First-principles data

According to RPBE, In2GaAlO6 [R3] has an effective mass of electrons of 0.23 m0.

At the r2SCAN meta-GGA level, sulvanite-type copper tantalum selenide (uniaxial strain ε = +1.6% along [111]) shows a hole effective mass m$_h$* harmonically averaged over directions of 0.656 m0, a strain energy per atom of 0.929 meV per atom and a uniaxial stress (tension positive) of 0.818 GPa.

Measurements on Ge (P43212) find a volume of 20.45 Å³/atom (diffraction). At the PET-MAD-S 1.6 (machine-learned potential) level, ST12 germanium shows a V/N of 20.8 Å³/atom.

According to DFT (PBEsol), Si2GeSn [P-4m2] (-0.5% biaxial strain in the (110) plane) has a strain energy per atom of 0.519 meV per atom and an average in-plane stress (tensile positive) of -0.629 GPa.